Simulation summary

We ran SevenNet-0 (machine-learned potential) on ZrRuFeSn [F-43m, #216] and found that its mean atomic volume is 16 Å³/atom.
In experiments on unstrained AuSn (P63/mmc), the volume is 22.35 Å³/atom (diffraction). We ran WC on delta-AuSn [P63/mmc] (+2.4% biaxial strain in the (0001) plane) and found that its mean atomic volume is 23 Å³/atom.